Computed values

A (100)-oriented surface of yttrium gallium aluminum nitride YGaAlN₃ (P2₁, #4) (15.3 Å slab) was studied in DFT-PBE, where its ionization energy equals 3.8 eV.
A (11-20)-oriented surface of rubidium platinum carbide Rb₂PtC₂ (P-3m1, #164) (5.5 Å slab) was studied in HSE06@PBE, where its ionization energy equals 1.8 eV.
A (11-20)-oriented surface of K-Cd-Zn-Bi compound K₂CdZnBi₂ (P-6m2, #187) (7.2 Å slab) was studied in DFT (r2SCAN), where its ionization energy equals 3.9 eV.
Within PBE+D3(BJ), a two-dimensional (2D) nanosheet of Ge₅SiAsP₅ (Cm, #8) (1L) (remark: doubtful) is found to have an ionization energy of 5.6 eV.
a (010)-oriented diaspore-type HGaO₂ surface (7.4 Å slab) was studied in DFT-PBEsol, where its ionization energy equals 6.7 eV.
Within hybrid DFT (HSE06), a (110)-oriented γ-copper monochloride surface (5.6 Å slab) is found to have an ionization energy of 6.5 eV.
Within PBE+D3(BJ), a (110)-oriented zinc-blende ZnS surface (9.5 Å slab) is found to have an ionization energy of 6.1 eV. Experimentally, it has an ionisation energy of 7.5 eV ((110) face, photoemission).
a (100)-oriented orthorhombic zinc monoantimonide surface (9.4 Å slab) was studied in PBE+D3, where its ionization energy equals 4.8 eV.
Within DFT-PBE, a two-dimensional (2D) nanosheet of thallium monofluoride-I (1L) is found to have an ionization energy of 5.5 eV.
Within DFT-PBEsol, a (11-20)-oriented surface of cadmium zinc oxide CdZnO₂ (P3m1, #156) (10.1 Å slab) is found to have an ionization energy of 5.8 eV.
Within PBE+D3(BJ), a two-dimensional (2D) nanosheet of BiSbTe₃ (P2/m, #10) (1L) is found to have an ionization energy of 5.1 eV.
Within RPBE, the (100) surface of MgTe3 (P-421m) (7.8 Å film) (remark: doubtful: the cells may differ in a second way, such as a distortion that only some of them made, so their differences needn't come from the stated change) is found to have an ionization energy of 4.9 eV.
A sheet of Sn2SSe (Amm2) (4 layers) was studied in rev-vdW-DF2 (remark: doubtful), where its ionization energy equals 4.1 eV.
Within HSE06@PBE, the (001) surface of CaMgH4 (P21/m) (12.0 Å film) is found to have an ionization energy of 5.5 eV.
A two-dimensional (2D) nanosheet of Sb₂SeTe₂ (R3m, #160) (1L) was studied in r²SCAN+D3(BJ) (remark: doubtful), where its ionization energy equals 5.0 eV.
Within WC+SOC, the (110) surface of zinc-blende GaAs (F-43m) (8.1 Å film) is found to have an ionization energy of 5.0 eV. In the lab, the (110) surface of GaAs (F-43m) shows an ionisation energy of 5.4 eV (single crystal, (110) face, cleaved surface, photoelectric yield spectra).